At the rVV10 level, C9H11NO3 (space group P1) shows a unit-cell parameter a of 4.741 Å, a unit cell dimension b of 6.474 Å, a c-axis lattice parameter of 7.335 Å, a mass density of 1.398 g/cm^3, a mean nearest-neighbour distance of 1.135 Å and a distance from nitrogen to the closest atom in its first coordination shell of 1.029 Å. When it is measured, a = 4.801, b = 6.552, c = 7.505 Å (single crystal, 173 K, single-crystal X-ray diffraction, on the paper's own axes).
At the r²SCAN level, Ta4FeP (space group P4/mcc) (-2.4% biaxial strain in the (001) plane) shows a unit-cell parameter a of 5.930 Å, a c-axis lattice parameter of 5.186 Å, a mass density of 14.76 g/cm^3, a mean nearest-neighbour distance of 2.539 Å, a distance from tantalum to the closest atom in its first coordination shell of 2.528 Å and a maximum first-shell bond length around tantalum of 3.284 Å. When unstrained Ta4FeP (Nb4CoSi type, P4/mcc) is measured, a = 6.101, c = 5.006 Å (X-ray diffraction) and the density is 14.45 g/cm³ (X-ray density, X-ray diffraction).